DFT results

Task: estimate the HSE06@PBE result for Ga₂SeS (P6₃mc) (+1% uniaxial strain along [1-100]).
Answer: calculated smallest direct gap 1.891 eV

Q: What does HSE06@PBE give for In₃Ga₂BN₆ (P3m1)?
A: The calculated smallest direct gap is 1.103 eV.

Q: What does DFT-LDA give for Ga7P2As5 (R3m)?
A: The calculated smallest direct gap is 0.696 eV.

Task: estimate the GGA-PBEsol result for TaSbO5 (Pm) (+2.4% uniaxial strain along [010]).
Answer: calculated smallest direct gap 0.984 eV

Task: estimate the r²SCAN result for TiGe (F-43m).
Answer: calculated smallest direct gap 0.474 eV

Q: What does GLLB-SC give for Zr3SiO8 (C2/m) (on the lattice of Ti3SiO8)?
A: The calculated smallest direct gap is 5.735 eV.

Q: What does HSE give for Li3TaO4 (Pmn21)?
A: The calculated smallest direct gap is 7.247 eV.
Experiment gives Li3TaO4 (alloy, Fm-3m) a smallest direct gap of 4.95 eV (diffuse reflectance).

Task: estimate the GW (G0W0@LDA) result for cubic CaHfO₃.
Answer: calculated smallest direct gap 5.887 eV

Q: What does PW91 give for Hf2GeSiO8 (Pm)?
A: The calculated smallest direct gap is 2.472 eV.

Task: estimate the PBE0@PBE result for a two-dimensional (2D) nanosheet of Hf₂Se₃S.
Answer: calculated smallest direct gap 2.079 eV

Task: estimate the r²SCAN result for CsRbPtCl₆ (F-43m).
Answer: calculated smallest direct gap 2.196 eV

Task: estimate the HSE result for KLaBiTaO6 (P4mm).
Answer: calculated smallest direct gap 2.939 eV

Task: estimate the HSE result for WMo3S8 (P-6m2).
Answer: calculated smallest direct gap 1.956 eV

Q: What does r²SCAN give for InAl4P3As2 (R3m)?
A: The calculated smallest direct gap is 2.204 eV.

Task: estimate the PBE0 result for α-quartz SiO₂ (P3₂21).
Answer: calculated smallest direct gap 8.751 eV
In experiments on SiO2 (P42/mnm), the optical gap is 8.75 eV (single crystal, 290 K, optical absorption threshold).

Task: estimate the r²SCAN result for RbCdCl₃ (P6₃mc) (on the lattice of RbCdBr3) (remark: doubtful: the cells may differ in a second way, such as a distortion that only some of them made, so their differences needn't come from the stated change).
Answer: calculated smallest direct gap 4.301 eV

Task: estimate the HSE06@PBE result for PbSi5N8 (Pm) (on the lattice of GeSi5N8).
Answer: calculated smallest direct gap 3.166 eV

Task: estimate the PBE0 result for PbTiBr₆ (R3).
Answer: calculated smallest direct gap 3.101 eV

Task: estimate the HSE06@PBE result for LaCl₃ (P6₃/m) (on the lattice of LaBr3).
Answer: calculated smallest direct gap 6.031 eV
As measured, LaCl3 (hexagonal, P63/m) has a band gap of 7.0 eV (single crystal, Ce-doped).

Q: What does GW (G0W0@PBE) give for LuF3 (P-3m1) (-3.6% uniaxial strain along [0001], other dimensions held) (remark: doubtful)?
A: The calculated smallest direct gap is 7.251 eV.

Task: estimate the MS2 result for SrMgCl₄ (R-3m).
Answer: calculated smallest direct gap 4.890 eV

Q: What does DFT-LDA give for GaAl₂B₃N₆ (Amm2)?
A: The calculated smallest direct gap is 3.293 eV.

Q: What does r²SCAN give for LiScAs₂O₇ (C2)?
A: The calculated smallest direct gap is 4.437 eV.

Task: estimate the DFT-LDA result for tetragonal GeO₂ (at 12 GPa).
Answer: calculated smallest direct gap 2.143 eV
In experiments on GeO2 (rutile, P42/mnm) at ambient pressure, the band gap is 4.68 eV (10 K, optical absorption).

Q: What does DFT-LDA give for In₂Ga₃P₂As₃ (Imm2) (-1.5% uniaxial strain along [001])?
A: The calculated smallest direct gap is 0.171 eV.

Q: What does PBE+D3(BJ) give for Al₂AsSb (P-4m2)?
A: The calculated smallest direct gap is 0.707 eV.

Q: What does HSE06@PBE give for InGaN₂ (P3m1)?
A: The calculated smallest direct gap is 1.061 eV.
As measured, In0.5Ga0.5N (alloy, wurtzite, P63mc) has a band gap of 1.75 eV (film, 295 K, optical absorption).

Q: What does HSE06@PBE give for CdZn₂S₃ (Imm2) (-0.5% biaxial strain in the (100) plane)?
A: The calculated smallest direct gap is 2.615 eV.

Q: What does PBE0 give for LiSbTi₂S₆ (R3)?
A: The calculated smallest direct gap is 1.915 eV.

Q: What does PBEsol+D3(BJ) give for InAlP₂ (P-4m2) (-0.5% uniaxial strain along [001])?
A: The calculated smallest direct gap is 1.722 eV.
When In0.5Al0.5P (zincblende random alloy, F-43m) is measured, the smallest direct gap is 2.6 eV (film, low-temperature optical absorption).

Q: What does HSE give for SnGe₃S₄ (Pm) (remark: doubtful)?
A: The calculated smallest direct gap is 0.566 eV.
Experiment gives Ge0.75Sn0.25S (Pnma) a smallest direct gap of 1.43 eV (nanostructure, diffuse reflectance).

Task: estimate the GGA-PBEsol result for Ge₂SiN₄ (Cc) (+1.12% shear strain between [010] and [001]).
Answer: calculated smallest direct gap 2.651 eV